First-principles data

Be3HgS2Te2 (R3m) | r²SCAN | volume: 21 Å³/atom
KCuZrS₃ (Cmcm, #63) | CHGNet 0.3.0 (machine-learned potential) | volume: 22 Å³/atom
Ag3I2Br (P-6m2) | PET-OMAD-S (machine-learned potential) | volume: 26 Å³/atom
L10 MnNi (P4/mmm, #123), P = 12 GPa | PET-OMat-S (machine-learned potential) | volume: 10 Å³/atom; vs experimental value: MnNi (P4/mmm) at ambient pressure: volume = 11.89 Å³/atom (diffraction)
ZnSnN₂ (R3m, #160) | PBE+D3(BJ) | volume: 14 Å³/atom
H2CdO2 (P-3m1), -1% uniaxial strain along [0001] | MACE-MPA-0+D3(BJ) (machine-learned potential) | volume: 10 Å³/atom; vs experimental value: unstrained H2CdO2 (Cm): volume = 9.85 Å³/atom (diffraction)
TiAs (F-43m, #216) | DFT-LDA | volume: 22 Å³/atom
Cu₂SbBi (P-6m2, #187) | GGA-PBE | volume: 21 Å³/atom